We ran DD-r2SCANH with spin-orbit coupling on zirconium oxide (ZrO2) [#29] and found that its theoretical band gap is 6.15 eV. As measured, ZrO2 (phase not stated) has a band gap of 5.8 eV (gate oxide).
We ran hybrid DFT (HSE06) on Na2MgGeTe4 [I-42m] and found that its theoretical band gap is 0.87 eV.
We ran DFT (r2SCAN) on Ta3Nb2Ru [Imma] and found that its theoretical band gap is 0.00 eV.
We ran hybrid DFT (HSE06) on Cs2Cd2S3 [#12] and found that its theoretical band gap is 2.46 eV.
When lithium metathiogermanate (Li2GeS3) [#36] is calculated with hybrid DFT (HSE06), the theoretical band gap is 3.51 eV.
When ordered CdTe0.8S0.2 [#156] is calculated with evGW0, the theoretical band gap is 1.34 eV.
When ordered AlSb0.5P0.5 [#160] is calculated with hybrid DFT (HSE06), the theoretical band gap is 1.11 eV.
We ran DFT (LDA) on La2N [#166] and found that its theoretical band gap is 0.00 eV.
We ran DFT (r2SCAN) on Y3PtAl3Ge2 [#189] and found that its theoretical band gap is 0.00 eV.
We ran HSE06+D3 on In2BiP [#122] and found that its theoretical band gap is 0.00 eV.
We ran GW (G0W0@r2SCAN) on Na2HgO2 [I4/mmm] (start: r²SCAN) and found that its theoretical band gap is 3.43 eV.
We ran HSEsol on CuIn3Sb2Te2 [#115] and found that its theoretical band gap is 0.56 eV.
We ran DFT (r2SCAN) on Rb2Sn3O7 [#62] and found that its theoretical band gap is 2.36 eV.
When orthorhombic antiperovskite Ca3GeO [#62] is calculated with DFT (r2SCAN), the theoretical band gap is 0.43 eV. Measurements on Ca3GeO (Imma) find a band gap of 0.8 eV (powder, diffuse reflectance).
When ordered Mg0.5Zn0.5Se [#31] is calculated with hybrid DFT (HSE06), the theoretical band gap is 2.89 eV.
When Zn2WO4 [#15] is calculated with DFT (r2SCAN), the theoretical band gap is 1.44 eV.
We ran GW (G0W0@r2SCAN) on Sr3As4 [Fdd2] (start: r²SCAN) and found that its theoretical band gap is 1.39 eV.
When CaNiRuB2 [#43] is calculated with DFT (r2SCAN), the theoretical band gap is 0.00 eV.
We ran DFT (r2SCAN) on beta-PtO2 [Pnnm] and found that its theoretical band gap is 0.83 eV. Experiment gives PtO2 (P-3m1) a band gap of 1.8 eV (nanostructure, quoted from Jin et al.).
When V5GeSi2 [#140] is calculated with DFT (r2SCAN), the theoretical band gap is 0.00 eV.
When Cu2HgGeSeS3 [#8] is calculated with r2SCANh, the theoretical band gap is 0.85 eV.
We ran hybrid DFT (HSE06) on RaVSe3 [#36] and found that its theoretical band gap is 1.20 eV.
We ran DFT (r2SCAN) on YbAu2 [#139] and found that its theoretical band gap is 0.00 eV.
We ran hybrid DFT (HSE06) on Pb2SeS [R-3m] and found that its theoretical band gap is 0.76 eV. In the lab, PbS0.5Se0.5 (alloy, Fm-3m) shows a band gap of 0.33 eV (300 K).